Computed values

1. tetragonal ThCo2Ge2 (space group P4/nmm, tetragonal), AFM stacking of FM (100) layers: PBEsol (remark: doubtful) magnetization M 0.00 Bohr magnetons per atom
2. orthorhombic Pb2FeTaO6 (space group Pmm2, orthorhombic), (010) in-plane biaxial strain of +2%: PBE (remark: not the ground state) magnetization M 0.45 Bohr magnetons per atom
3. monoclinic Fe3Pt6Ni2Ag (space group C2/m, monoclinic): PBE magnetization M 1.12 Bohr magnetons per atom
4. monoclinic VRuS4 (space group P21/c, monoclinic), under 5 GPa pressure: HSEsol magnetization M 0.50 Bohr magnetons per atom
5. orthorhombic Fe2Pt2PdNi3 (space group Pmm2, orthorhombic): vdW-DF-cx magnetization M 1.17 Bohr magnetons per atom
6. orthorhombic V2HfMoSe8 (space group Cmmm, orthorhombic): SCAN magnetization M 0.32 Bohr magnetons per atom
7. orthorhombic VW2NbS8 (space group Pmm2, orthorhombic), under uniaxial strain of +2% in the [100] direction, other dimensions fixed: PBE+D3(BJ) magnetization M 0.12 Bohr magnetons per atom
8. tetragonal ErNbO4 (space group I-4m2, tetragonal), (001) in-plane biaxial strain of +2%, no out-of-plane cell relaxation: PBEsol magnetization M 0.50 Bohr magnetons per atom
9. tetragonal CsTiICl2 (space group P4/mmm, tetragonal), under uniaxial strain of -2.25% in the [100] direction, other dimensions fixed: PBEsol magnetization M 0.40 Bohr magnetons per atom
10. MnBi2Te4, ultrathin sheet, biaxially strained in plane by +1.6%: PBEsol magnetization M 0.71 Bohr magnetons per atom
11. orthorhombic Mg3FeSi2O8 (space group Pmc21, orthorhombic): r2SCAN magnetization M 0.29 Bohr magnetons per atom
12. tetragonal Mn2AsCl (space group P4mm, tetragonal), (001) in-plane biaxial strain of +1.2%: PBE magnetization M 0.00 Bohr magnetons per atom
13. MnNiCl2I2 (space group Cm), +2.4% uniaxial strain along [001]: r2SCAN+rVV10 magnetization M 1.17 Bohr magnetons per atom
14. MgCdCu2O4 (space group Pm), Pm order with 46% unlike pairs: HSEsol magnetization M 0.25 Bohr magnetons per atom
15. monoclinic V2TaCrC4 (space group C2/m, monoclinic): PBEsol magnetization M 0.15 Bohr magnetons per atom
16. cubic Cd6MnO8 (space group Fm-3m, cubic): r2SCAN magnetization M 0.20 Bohr magnetons per atom
17. rhombohedral FePt (space group R-3m, rhombohedral), AFM stacking of FM (0001) layers: PBE magnetization M 0.00 Bohr magnetons per atom; vs lab value: FePt (P4/mmm): saturation moment per atom 1.7 μB (magnetization)
18. Mn2AlB2 MAB phase (space group Cmmm), spins ferromagnetic: PBE magnetization M 0.15 Bohr magnetons per atom
19. rhombohedral La2HfCo16 (space group R3m, rhombohedral): PBE magnetization M 1.09 Bohr magnetons per atom
20. rhombohedral CoCu2Al2 (space group R3m, rhombohedral): PBE magnetization M 0.19 Bohr magnetons per atom
21. rhombohedral LiMnC2O6 (space group R32, rhombohedral): PBE magnetization M 0.40 Bohr magnetons per atom
22. tetragonal MnFeCoPd (space group P4mm, tetragonal): PBEsol magnetization M 0.00 Bohr magnetons per atom
23. orthorhombic MnFePtNi (space group Pmmm, orthorhombic), shear strain of +2.25% between the [100] and [010] directions: SCAN magnetization M 0.00 Bohr magnetons per atom
24. Co2Cu (space group I4/mcm): PBE magnetization M 1.13 Bohr magnetons per atom
25. monoclinic Li4Ag2V3F18 (space group C2/m, monoclinic): PBE+U magnetization M 0.11 Bohr magnetons per atom
26. tetragonal KFe2As2 (space group I4/mmm, tetragonal), uniaxially strained by -1% along [100]: r2SCAN magnetization M 0.48 Bohr magnetons per atom
27. cubic KNaVF6 (space group F-43m, cubic): HSE06 magnetization M 0.11 Bohr magnetons per atom
28. hexagonal Mn3Fe3Ge2 (space group P-6m2, hexagonal), uniaxially strained by -1.5% along [0001]: PBEsol magnetization M 1.28 Bohr magnetons per atom
29. CoBr2, ultrathin sheet, biaxially strained in plane by +1.5%: PBEsol magnetization M 1.00 Bohr magnetons per atom
30. orthorhombic MnCoPd3Fe3 (space group Pmm2, orthorhombic): PBEsol magnetization M 1.89 Bohr magnetons per atom
31. Sr2TiMoO6 (space group I4/m): HSE06 magnetization M 0.20 Bohr magnetons per atom
32. rhombohedral MnAg (space group R-3m, rhombohedral), in the MnCu lattice: PBEsol magnetization M 0.18 Bohr magnetons per atom